Simulation summary

At the HSE06 hybrid DFT level, trigonal BiPbLiCl6 (space group P-31c) shows a calculated energy gap of 3.91 eV.

At the r²SCAN+rVV10 level, BaYAgTe3 (space group C2/m) shows a cell volume per atom of 33.1 Å^3/atom. In experiments on BaYAgTe3 (Cmcm), the volume is 31.42 Å³/atom (diffraction).